Calculated properties

| crystal | space group | functional | result | expt. |
|---|---|---|---|---|
| PdCo₂Os₄Mn | I4/mmm | MACE-MPA-0 (machine-learned potential) | wavenumber of the lowest-lying optical phonon at the Brillouin zone centre (negative if imaginary) -142.4 1/cm | - |
| tetragonal TiCaO₃ | - | PET-OMAD-S (machine-learned potential) | volume per atom 11.0 Å³/atom | volume = 11.76 Å³/atom (298 K, diffraction) |